Computed values

crystal	space group	system	functional	remark	atomic volume [Å³/atom]	measured
intermetallic AgCuCd	Imma, #74	ε_[001] = -0.75%, uniaxial	PET-OMat-S (machine-learned potential)	-	17.5	-
lithium lanthanum ruthenium oxide (LiLaRu2O6)	P4/mmm, #123	-	PET-OMat-S (machine-learned potential)	-	12.1	-
calcium aluminum germanide (CaAl2Ge2)	P-3m1, #164	-	PET-MAD-S 1.6 (machine-learned potential)	-	21.6	volume = 21.68 Å³/atom (293 K, diffraction)
H2CdGeO4	Pm	-	DFT-PBEsol	-	8.9	-
Sc2InGaO6	R3	+2.4% uniaxial strain along [11-20]	DFT-PBEsol	-	11.5	-
scandium yttrium gallium arsenide (Sc2YGaAs4)	Pmmm, #47	P = 5 GPa	DFT-PBE	-	20.5	-
niobium tungsten titanium oxide (NbW2TiO8)	Cmmm, #65	-	PET-OMat-S (machine-learned potential)	doubtful: it relaxed to a cell whose proportions differ from the given one's by over 8%	12.0	-
Zn2SSe	P3m1	-	PET-OMat-S (machine-learned potential)	-	21.9	-
magnesium zinc oxide (MgZnO2)	P3m1, #156	P = 8 GPa	PW91	-	11.6	-
Ac2ZnGe	Fm-3m	-	DFT (LDA)	-	27.3	-
InScO3	P3m1	-	SevenNet-l3i5 (machine-learned potential)	-	12.2	-
ZrTaSi2	Pmm2	-	DFT-PBE	-	17.0	-
hafnium nitride (HfN)	P63/mmc, #194	ε_[0001] = +1.6%, uniaxial	WC	-	11.5	unstrained HfN (Fm-3m): volume = 11.53 Å³/atom (diffraction)
MoAl5	P6322	+2% uniaxial strain along [0001]	PET-OMat-S (machine-learned potential)	-	15.5	unstrained MoAl5 (P6322): volume = 15.43 Å³/atom (diffraction)
sodium niobium sulfide (NaNbS2)	P63/mmc, #194	-	DFT-PBEsol	-	17.6	volume = 17.81 Å³/atom (diffraction)
monoclinic InSe	-	-	r2SCAN+D3(BJ)	-	26.9	-
scandium yttrium nitride (Sc2YN3)	I4/mmm, #139	-	DFT-PBEsol	-	12.3	-
indium gallium aluminum oxide (In2GaAlO6)	P-6m2, #187	(11-20) in-plane biaxial strain of +3%	DFT-PBE	-	12.0	-
δ-WN	P-6m2, #187	-	TPSS	-	10.4	volume = 10.23 Å³/atom (diffraction)
indium gallium aluminum oxide (InGa2AlO6)	R3, #146	-	MACE-MPA-0 (machine-learned potential)	-	10.4	-
gold aluminum chloride (AuAlCl4)	C2/m, #12	P = 1 GPa	PBE+D3(BJ)	-	21.8	-
hafnium oxide (HfO2)	P-3m1, #164	-	r2SCAN+rVV10	-	13.7	HfO2 (P21/c): volume = 11.53 Å³/atom (diffraction)
nickeline (NiAs)	-	initial symmetry P63/mmc	DFT-PBE	-	14.5	volume = 14.07 Å³/atom (diffraction)
B2 ZrPd	Pm-3m, #221	-	DFT-r2SCAN	-	18.6	-